First-principles data

Mo₂WTa₃ (Amm2, #38) / SevenNet-0 (machine-learned potential) / B0: 230 GPa
AlScO₃ (R3c, #161) / rigid-ion Morse (force field) / B0: 211 GPa; vs measured: AlScO3 (Pnma): bulk modulus 218 GPa (isothermal equation of state from diffraction to 5.2 GPa)
ordered Sn₀.₅Si₀.₅O₂ (Cmmm, #65) / DFT (LDA) / B0: 258 GPa
ordered TaAs₀.₅P₀.₅ (Imm2, #44) / PET-OMat-S (machine-learned potential) / B0: 190 GPa
zinc-blende GaSb (F-43m) / DFT-PBEsol / B0: 51 GPa; vs measured: bulk modulus 56.43 GPa
SnPbTl₂Te₄ (C2/m, #12) / PET-OMAD-S (machine-learned potential) / B0: 37 GPa
NbTa2TiO8 (P-1) / MACE-MPA-0 (machine-learned potential) / B0: 213 GPa
LuCeMgGe₂ (Cmmm, #65) / SevenNet-0 (machine-learned potential) / B0: 68 GPa